Ni₂La₂Mg (P4/mbm), +2% biaxial strain in (001), no Poisson relaxation
functional: PBE
calculated bandgap energy: 0.00 eV

Ga₂In₄P₅As (Pm), (100) plane strained biaxially by -2%
functional: HSE06@PBE
calculated E_g (direct): 1.043 eV

MoSeTe (P6̄m2)
functional: PBE0@PBE
calculated bandgap energy: 1.68 eV

Fe2Co3Ni3 (P-4m2), +1% biaxial strain in the (001) plane
functional: LDA
perpendicular strain ε_⊥ along the (001) normal: -1.192 %

PtLiF₆ (R3̄), (0001) plane strained biaxially by -0.75%
functional: PBE
volume: 12.7 Å3/atom

HfZn (Pm-3m)
functional: WC
polycrystalline longitudinal sound velocity: 4.117 km/s
polycrystalline transverse sound velocity: 2.112 km/s
θ_D from elastic constants: 272.1 K

fluorite-type nickel disilicide, +1.2% [001] uniaxial strain
functional: PBE
density: 4.721 g/cm^3
average nearest-neighbor distance: 2.359 Å
shortest Ni nearest-neighbour distance: 2.359 Å
first-shell Ni bond distance (max.): 2.359 Å
average strain perpendicular to the loading direction: -0.498 %
expt.: unstrained NiSi2 (cubic, Fm-3m): density = 4.83 g/cm³ (298 K)

CuCaOSe (Pmmm)
functional: SevenNet-l3i5 (machine-learned potential)
lowest zone-centre optic mode frequency (negative when imaginary): -162.1 cm-1

InCuCs₂Br₆ (I4/mmm), +1.5% biaxial strain in (110), no Poisson relaxation
functional: PBE+D3
calculated bandgap energy: 0.77 eV

TiO2 (P3221)
functional: GFN1-xTB (tight binding)
remark: doubtful
m_h* (harmonic average over directions): 2.618 m_0
expt.: TiO2 (anatase, I41/amd): hole mass = 0.8 m_e (298 K)

tantalum pentoxide (Ta₂O₅) (Pmmn)
functional: LAK
volume: 14.1 Å3/atom
expt.: Ta2O5 (Pmmm): volume = 12.73 Å³/atom (diffraction)

Mg3CTe (Pm-3m), -1.6% biaxial strain in the (001) plane
functional: PBEsol
calculated bandgap energy: 0.55 eV